Calculated properties

Crystal  Symmetry  System  Functional  Remark  Magnetic moment per atom [μB/atom]  experiment
Li2LuMnSe4  P2/m  -  GGA-PBEsol  -  0.50  -
CoFe5Ni2Pd2  P4/mmm  under biaxial strain of -2% in the (001) plane  HSE06 hybrid DFT  doubtful: the cell isn't fully relaxed  2.07  -
BaMn2Sn2  I4/mmm  -  WC  -  0.00  -
iron  Fm-3m  -  rMS-RPBEl  doubtful  2.71  Fe (Im-3m): saturation moment per atom 2.22 μB (bulk)
Fe2OsP4Ru  Pm  -  HSEsol  -  0.16  -
CoMn  Pm-3m  ε_[001] = +1.5%, uniaxial  GGA-PBEsol  -  2.00  -
FeLiMgO3  Imm2  ε_[001] = -0.75%, uniaxial  LMBJ  -  0.00  -
TlFeH6  R-3  -  DFT-LDA  not the ground state  0.22  -
CoPd3  R-3m  10 GPa  HSE06 hybrid DFT  -  0.73  CoPd3 (phase not stated) at ambient pressure: saturation moment per atom 0.85 μB (extrapolated to 0 K and infinite field, magnetic induction)
Fe2Se4Sr  I4/m  under biaxial strain of +2.4% in the (001) plane  GGA-PBEsol  -  0.19  -
GeO6Sr2V  Fm-3m  [001], [110] shear strain component = +0.75%  r2SCAN meta-GGA  -  0.10  -
CaV2S4  Pnma  -  r2SCAN meta-GGA  -  0.57  -
B2CoMn  Pmc21  6 GPa  r2SCAN meta-GGA  -  0.56  Co0.5Mn0.5B (alloy, Pnma) at ambient pressure: saturation moment per atom 0.4245 μB (VSM)
Fe5Co5PtNi  Imm2  -0.5% biaxial strain in the (001) plane  GGA-PBEsol  -  1.93  -
FeNi14Pt  Amm2  (100) in-plane biaxial strain of -2.25%, no out-of-plane cell relaxation  r2SCAN meta-GGA  -  0.86  -
CrCsO6Te  P312  5 GPa  WC  -  0.11  -
MnPt6Ta  P4/mmm  -  HSE06 hybrid DFT  -  0.67  -
BiIn2IrO8  Cmmm  -  TM  -  0.16  -
CoAg4Cu5  P3m1  -  SOGGA  -  0.17  -
Al2CrGe  I4/mmm  5 GPa  r2SCAN meta-GGA  -  0.00  -
CoPd2Re  I4/mmm  same cell size and shape as MnPd2Co  r2SCAN meta-GGA  -  0.75  -
Mn5Mo2  I4/mmm  -  GGA-PBEsol  doubtful  0.75  -
FeMn4Pd4  C2/m  -  GGA-PBEsol  not the ground state  2.13  -
CuGdO3  R-3c  -  HSE06 hybrid DFT  -  1.35  -